DFT results

compound; space group; case; functional; remark; result; measured
ordered Si0.5Ge0.25Sn0.25; P3m1; (11-20) facet, 4.1 Å slab, dangling bonds saturated with H; GGA-PBE; -; electron affinity (EA) 2.74 eV; -
RuGe; Pm-3m; platinum at the ruthenium position, 1/16 substitution; GGA-PBEsol; doubtful; "net μ_spin per cell 0.219 μB; largest local magnetic moment (spin contribution) 0.075 μB"; -
YInSSe2; -; calcium at the yttrium position in a sheet, with 25% calcium; GGA-PBEsol; -; "thickness t measured between outermost atomic centres 6.394 Å; average distance from the impurity site to the 3 nearest atoms 2.659 Å; areal strain based on area per atom -0.908 %"; -
Ge5Si4C3; Cm; -; SCAN; -; calculated electronic band gap 0.00 eV; -
fluorite-type CoSi2; -; neutral silicon-on-cobalt antisite, periodic cell with 24 atoms; GGA-PBEsol; -; D(E) averaged from about 0.4 eV below to about 0.4 eV above E_F 0.248 states/eV per atom; -
HfSn2SiO8; Cmmm; N substituting for O (next to 1 Si), 1 in 16; HSE06@PBE; -; "calculated electronic gap between occupied and empty levels 3.008 eV; net μ_spin per cell 1 μB; largest local magnetic moment (spin contribution) 0.292 μB"; -
ordered W0.5Mo0.5Se2; Cm; 2D sheet, 1L nanosheet; PBE0@PBE; -; calculated electronic band gap 2.77 eV; W0.5Mo0.5Se2 (monolayer, P63/mmc): optical gap 1.57 eV (monolayer, 300 K, photoluminescence)
NbCo2Al; P4/mmm; neutral aluminum monovacancy, periodic cell with 32 atoms; GGA-PBEsol; -; D(E) averaged from about 0.4 eV below to about 0.4 eV above E_F 0.936 states/eV per atom; -
ordered Ge0.75Si0.25O2; Cmmm; silver at the silicon position, 1/4 substitution; GGA-PBE; -; "calculated largest E_g near the Fermi energy 1.006 eV; calculated electronic gap between occupied and empty levels 0.400 eV"; -
TlAlF4; P4/mmm; oxygen at the fluorine position (1-fold site), with 12.5% oxygen; TASK; -; "net μ_spin per cell 1 μB; largest local magnetic moment (spin contribution) 0.510 μB"; -
NbSe2; P6_3/mmc; -; DFT-LDA; doubtful: it includes the strain energy of another functional's geometry; E_f -0.89 eV per atom; -
rhombohedral BN; -; -; DFT-LDA; -; volume per atom 8.6 A^3/atom; BN (F-43m): volume 5.91 Å³/atom (diffraction)
GeSi5; C2/m; phosphorus at the silicon position (site 2 of 5), 1/30 substitution; GFN1-xTB (tight binding); -; calculated electronic gap between occupied and empty levels 0.000 eV; -
wurtzite GaP; -; (11-20) facet, 7.8 Å thick film; GGA-PBEsol; -; electron affinity (EA) 3.88 eV; GaP (F-43m): electron affinity 3.75 eV
As4P3Br3; -; neutral arsenic monovacancy (next to 4 P) in a sheet, periodic cell with 30 atoms; DFT-LDA; doubtful; vacuum work function 4.54 eV; -
GeS; R3m; (11-20) facet, 3.8 Å thick film; GGA-PBEsol; -; ionization potential 4.95 eV; GeS (orthorhombic layered, Pnma): ionisation energy 5.74 eV (XPS)
PtNiSi2; Pm; neutral Pt vacancy (site 3 of 3), 24-atom cell, from the pure elements; r²SCAN+rVV10; doubtful: it includes the strain energy of another functional's geometry; E_f 2.23 eV; -
K2AgBi; Cmcm; -; PBE+D3(BJ); -; volume per atom 33.7 A^3/atom; K2AgBi (C2221): volume 35.01 Å³/atom (diffraction)
Ge2Si5C; I-4; -; mBJ; -; "calculated largest E_g near the Fermi energy 0.921 eV; calculated electronic gap between occupied and empty levels 0.921 eV"; -
Ba2MnCoO6; P-3m1; -; LAK; -; "D(E) averaged from about 0.4 eV below to about 0.4 eV above E_F 0.362 states/eV per atom; spin polarization near the Fermi level -77.72 %; largest local magnetic moment (spin contribution) 2.761 μB"; -
Ag2F; P-3m1; (10-10) facet, 7.5 Å thick film; DFT-LDA; -; surface formation energy 0.95 J m⁻²; -
SrMgHfTiO6; Pmmm; -; GGA-PBEsol; doubtful: the cell and its end members may not have kept one structure; excess enthalpy over a mechanical mixture of P4/mmm Sr2HfTiO6 and P4/mmm Mg2HfTiO6 1.270 meV/atom; -
ordered Hf0.5Ti0.5O2; C2/m; (001) facet, 7.2 Å thick film; GGA-PBE; -; electron affinity (EA) 4.07 eV; -
ordered In0.25Al0.125Ga0.625As; Cm; -; SCAN; doubtful: it includes the strain energy of another functional's geometry; excess enthalpy over a mechanical mixture of Amm2 InGa3As4 and Amm2 InAl3As4 0.937 meV/atom; -